PET-OMAD-S (machine-learned potential) run on Ru3CuAl4 [P4/mmm] finished: G_Hill = 92.93 GPa, VRH-averaged elastic modulus E = 237.9 GPa, second-order elastic constant C11 = 325.1 GPa, second-order elastic constant C12 = 84.47 GPa, second-order elastic constant C13 = 133.8 GPa, second-order elastic constant C33 = 269.4 GPa
DFT-r2SCAN run on La2PdSi [Amm2] (remark: doubtful) finished: dimensionless electron–phonon coupling λel-ph = 0.474, electronic MFP λe (T = 300 K) = 3.652 nm
PET-OMat-S (machine-learned potential) run on YCoAl2 [Cmcm], +1.5% uniaxial strain along [100] finished: average volume per atom = 17.8 A^3/atom
DFT-PBEsol run on MgCd₃Hg₂S₆ [P3m1] (remark: without LO-TO splitting) finished: ω_max(Γ) = 357 cm-1
DFT-HSE06 run on Ba₂CoAuN [P4/mmm] finished: D(E) averaged from about 0.2 eV below to about 0.2 eV above EF = 0.385 states/eV per atom
MN15-L run on LaAgCdSb₂ [P3m1] (remark: doubtful: the gap is so narrow that the bands may be crossed or inverted) finished: theoretical band-gap energy = 0.13 eV
HISS run on Mg₂AlSi [Amm2], on the lattice of Mg2GaSi finished: D(E) averaged from about 0.2 eV below to about 0.2 eV above EF = 0.175 states/eV per atom, average electron speed at the Fermi level = 10.06 10⁵ m/s
r²SCAN+D3(BJ) run on Zr₂Sn₂PtS₁₀ [P3̄m1], at 1 GPa finished: theoretical band-gap energy = 0.78 eV
DFT-r2SCAN run on Be2Zn2TeS3 [Cm] finished: ⟨ε∞⟩ = 5.848, polarization-averaged long-wavelength refractive index = 2.418
RPA@r²SCAN run on TiNb [Fd-3m] finished: formation energy = 0.05 eV/atom
DFT-PBEsol run on InAsO₂ [R3̄m] finished: lowest optical phonon frequency at Γ (imaginary shown as negative) = -46.50 cm-1
DFT-r2SCAN run on AcScTeO₆ [P312] finished: formation energy = -2.74 eV/atom
PET-MAD-S 1.6 (machine-learned potential) run on InLa₂Zn₃Al₄ [P4̄m2] finished: formation energy = -0.47 eV/atom
r²SCAN0 run on Cd₃ZnSeTe₃ [R3m] finished: theoretical direct gap Eg,dir = 2.229 eV
DFT-PBEsol run on Li2Ba2ZrSe5 [C2/m] finished: polycrystalline shear wave velocity = 2.062 km s⁻¹, Debye temperature ΘD from the average sound velocity = 232.1 K
DFT-r2SCAN run on Sr₂RuBO₆ [Fm3̄m] (remark: not the ground state) finished: average volume per atom = 10.4 A^3/atom
vdW-DF-cx run on Mg6PtIn2 [P-62m] finished: formation energy = -0.31 eV/atom
BLYP run on SrMgPd2 [R-3m] finished: average volume per atom = 24.7 A^3/atom
SevenNet-0 (machine-learned potential) run on Ba₂MgS₂Cl₂ [I4/mmm] finished: bulk modulus B0 = 35 GPa
DFT-r2SCAN run on SrAl₂C₂ [P3̄m1] finished: harmonic mean of the directional hole effective masses = 0.459 mₑ
Stillinger-Weber (force field) run on HgCd₄Se₂Te₃ [R3m] finished: lowest optical phonon frequency at Γ (imaginary shown as negative) = 29.57 cm-1
optPBE-vdW run on NO2 [P-1], at 2 GPa finished: average volume per atom = 11.9 A^3/atom [experimental value: NO2 (P21/c) at ambient pressure: volume 13.54 Å³/atom (228 K, diffraction)]
evGW0@r²SCAN run on Co4P4SeS3 [R3], -1.2% biaxial strain in the (10-10) plane finished: theoretical band-gap energy = 1.80 eV
vdW-DF2 run on TiRhCuSn [F4̄3m] finished: lowest optical phonon frequency at Γ (imaginary shown as negative) = 93.29 cm-1